Calculated properties

Crystal & Space group & System & Functional & Remark & Computed minimum direct band gap [eV] & observed \\
\hline
RuTe2 & Pa-3 & - & HSE06@PBE & doubtful: the step to a band edge, which was taken from another method's bands, may not hold here & 0.892 & - \\
mercury(I) tellurite & Pma2 & - & r2SCAN+rVV10 & - & 2.639 & - \\
In₃PAs₂ & Pmm2 & (001) biaxial strain, ε = +2% & HSE06 & - & 0.444 & unstrained In3PAs2 (alloy, F-43m): band gap 0.7 eV (0 K, transmission edge and photoluminescence) \\
BaGeBr4 & P4/nmm & - & HSE06@PBE & - & 3.392 & - \\
cubic perovskite cesium tin bromide & - & under uniaxial strain of +1% in the [110] direction & WC & - & 0.556 & - \\
ZrSi₃O₈ & P-4m2 & - & PBE & - & 4.704 & - \\
rock-salt RbI & Fm-3m & at 1 GPa & MS2 & - & 4.719 & RbI (Fm-3m) at ambient pressure: optical gap 5.7 eV (lowest absorption peak) \\
Sb2S2Te & I41md & - & HSE06@PBE & - & 1.548 & - \\
GaBP₂ & R3m & - & revPBE & - & 1.187 & - \\
α-sodium hydroxide & - & (001) biaxial strain, ε = +4.5% & r²SCAN & - & 3.303 & - \\
ScAlO3 & R3c & - & HSE06 & - & 6.870 & - \\
rutile HfO2 & P42/mnm & +3.6% biaxial strain in the (001) plane & GW (G₀W₀@PBE) & - & 5.346 & unstrained HfO2 (monoclinic, P21/c): smallest direct gap 5.61 eV (powder, 300 K, diffuse reflectance) \\
CdMgPCl & Pmm2 & - & PBE & - & 1.638 & - \\
Sn₃ZrS₈ & R-3m & - & r2SCAN+D3(BJ)-ATM & - & 1.074 & - \\
GeBi3SbTe7 & P3m1 & -2.25% biaxial strain in the (0001) plane & HSE06@PBE & - & 0.723 & - \\
Be₄SeTe₃ & P-4m2 & - & GW (G₀W₀@PBE) & - & 2.778 & - \\
Se₂S & C2 & (001) biaxial strain, ε = -2% & HSE06@PBE & - & 1.461 & - \\
AlYSi₂O₇ & C2/m & in the unit cell of YScSi₂O₇ & WC & - & 4.024 & - \\
Zn₂CdMgO₄ & Pm & (100) biaxial strain, ε = +2% & PBE & - & 0.788 & - \\
Mg5Sn2O7 & C2/m & on the lattice of Mg5Zn2O7 & HSE03 & - & 0.918 & - \\
cubic perovskite calcium stannate & Pm-3m & at 10 gigapascals & WC & - & 3.461 & - \\
MgZn5S6 & Pmm2 & - & HSE06@PBE & - & 3.514 & - \\
sulfur diiodide & P4₂/mnm & - & rev-vdW-DF2 & - & 0.982 & - \\
LiNbO2 & P63/mmc & - & PBEsol & - & 1.661 & - \\
GaCuBr₄ & - & sheet, strained +4% along both in-plane axes & PBEsol & - & 0.517 & - \\
alpha-cristobalite SiO2 & P41212 & +1.5% biaxial strain in the (001) plane & HSE03 & - & 7.016 & unstrained SiO2 (P42/mnm): optical gap 8.75 eV (single crystal, 290 K, optical absorption threshold) \\
TiGeO4 & Cmmm & +0.5% biaxial strain in the (010) plane & HSEsol & - & 2.764 & - \\
orthorhombic calcium bromide & - & under uniaxial strain of +0.5% in the [010] direction & HSE06@PBE & - & 5.951 & - \\
InGaPAs & R3m & -0.75% uniaxial strain along [11-20] & PBE & doubtful: the gap is so narrow that the bands may be crossed or inverted & 0.135 & - \\
Mo₃WSe₈ & P-6m2 & under uniaxial strain of +1% in the [1-100] direction & GFN1-xTB (tight binding) & - & 1.116 & - \\
Ga2S3 & - & sheet & HSE06@PBE & - & 1.595 & - \\
ZnHgSSe & R3m & - & rev-vdW-DF2 & doubtful: the gap is so narrow that the bands may be crossed or inverted & 0.084 & - \\